{"compound": "Ca2Mg6Zn3", "space_group": "P-62m, hexagonal", "method": "DFT (r2SCAN)", "volume [Å³/atom]": 24}
{"compound": "SmCu2In", "space_group": "Fm-3m", "method": "DFT (r2SCAN)", "volume [Å³/atom]": 19, "experiment": "volume = 19.07 Å³/atom (diffraction)"}
{"compound": "HfTi4In3", "space_group": "P4/mmm", "method": "DFT (r2SCAN)", "volume [Å³/atom]": 19}
{"compound": "Ti2Ni2RhPtAl2", "space_group": "P-4m2, tetragonal", "method": "DFT (r2SCAN)", "volume [Å³/atom]": 14}